Calculated properties

DFT-HSE06 gives ScCrFeCoO6 [R3, #146] (+1.5% shear strain between [1-100] and [0001]) a total magnetic moment per atom of 0.8 μ_B/atom.

PET-OMat-S (machine-learned potential) gives Y2Al5BN8 [P3m1, #156] (at 6 GPa) an average volume per atom of 11 Å^3/atom.

When unstrained HfSe2 (1T, P-3m1) is measured, the smallest direct gap is 2.02 eV (reflectivity). DFT (LDA) gives 1T-HfSe2 (-0.75% biaxial strain in the (0001) plane) (remark: doubtful: the gap is so narrow that the bands may be crossed or inverted) a calculated E_g (direct) of 1.195 eV.

DFT-r2SCAN gives Ba3Zr2TiO9 [P4/mmm] (-0.5% uniaxial strain along [110]) an E_strained − E_unstrained of 0.339 meV atom⁻¹ and a uniaxial stress (tension positive) of -1.290 GPa.

DFT-PBE predicts that InSbS4 [Cmmm] has an average volume per atom of 25 Å^3/atom.

DFT-PBE gives K2NiF4-type Ba2SnO4 (-3.6% biaxial strain in the (001) plane, other dimensions held) an E_strained − E_unstrained of 35.23 meV atom⁻¹ and a half-trace of the in-plane stress tensor (compression negative) of -10.03 GPa.

DFT-r2SCAN predicts that CrNbSe4 [Cmmm] has a density of states N(E) averaged over approximately E_F ± 0.2 eV of 0.362 states/eV per atom, a near-E_F spin polarization of 52.26 % and a highest spin moment of any atom of 2.818 Bohr magnetons.

GW (G₀W₀@PBE) predicts that HgMgSeTe [R3m, #160] (+2.25% shear strain between [11-20] and [0001]) has a calculated E_g (direct) of 0.872 eV.

optB88-vdW gives ZnSnSb2 [P-4m2, #115] a lowest optical phonon frequency at Γ (imaginary shown as negative) of 51.75 cm-1.

Experiment gives La2O3 (Ia-3) a volume of 18.62 Å³/atom (diffraction). DFT-r2SCAN predicts that hexagonal La2O3 [P-3m1] has an average volume per atom of 16 Å^3/atom.

PET-OMAD-S (machine-learned potential) gives W3MoTe8 [P-6m2, #187] (remark: doubtful: it includes the strain energy of another functional's geometry) a ΔH_f of -0.1 eV/atom.

r²SCAN+rVV10 predicts that ZrTaTe4 [P-3m1, #164] (+0.75% uniaxial strain along [11-20]) has a density of states N(E) averaged over approximately E_F ± 0.2 eV of 0.522 states/eV per atom.

r²SCAN+rVV10 gives SCl6 [Im-3m, #229] an average volume per atom of 25 Å^3/atom.

DFT-PBE gives Sc2InGaO6 [R3, #146] (-2.25% uniaxial strain along [11-20], other dimensions held) a calculated VBM–CBM gap of 3.3 eV.

DFT-PBEsol predicts that Hf4Co7Ge6 [Im-3m, #229] (at 7.5 GPa) has an average volume per atom of 13 Å^3/atom.

DFT-PBE gives Sr2HfTiO6 [I4/m] (+2.4% biaxial strain in the (001) plane) a conduction-band effective mass of 0.76 mₑ.

DFT-PBE gives Co2NiSi6 [P-3m1] (-3.6% biaxial strain in the (0001) plane) a calculated VBM–CBM gap of 0.0 eV.

As measured, Al0.5In0.5N (alloy, wurtzite, P63mc) has an optical gap of 2.56 eV (film, sputtered on sapphire, degenerate n-type 10^20-10^21 cm-3, Burstein-Moss shifted). GW (G₀W₀@PBE) gives InAlN2 [P3m1, #156] (on the lattice of ScAlN2) a calculated VBM–CBM gap of 1.6 eV.

DFT-PBEsol gives SrAl2HfO6 [P4/mmm, #123] (at 2 GPa) an average volume per atom of 10 Å^3/atom.

DFT-r2SCAN gives WNb3 [P4/mmm, #123] (-0.8% biaxial strain in the (100) plane) an average volume per atom of 17 Å^3/atom.

In experiments on HfN (Fm-3m), the shear modulus is 202 GPa (cubic), the Young's modulus is 530 GPa (fcc), the C11 is 679 GPa (rock salt) and the C12 is 119 GPa (295 K, neutron scattering). DFT-PBE gives rock-salt HfN [Fm-3m] a density of states N(E) averaged over approximately E_F ± 0.2 eV of 0.298 states/eV per atom, a mean Fermi velocity ⟨v_F⟩ of 11.15 10⁵ m/s, a modulus of rigidity (Hill average) of 155.6 GPa, a Young's modulus (Voigt–Reuss–Hill average) of 392.1 GPa, a single-crystal elastic constant C11 of 599.6 GPa and a single-crystal elastic constant C12 of 109.4 GPa.

DFT-PBE gives TaNbB2 [P21/m, #11] (P21/m order with 40% unlike pairs) a density of states N(E) averaged over approximately E_F ± 0.4 eV of 0.218 states/eV per atom.

LAK gives FeRhPdNi [Pmmm] a total magnetic moment per atom of 1.3 μ_B/atom.

DFT-r2SCAN gives WMo [Amm2, #38] a density of states N(E) averaged over approximately E_F ± 0.2 eV of 0.472 states/eV per atom.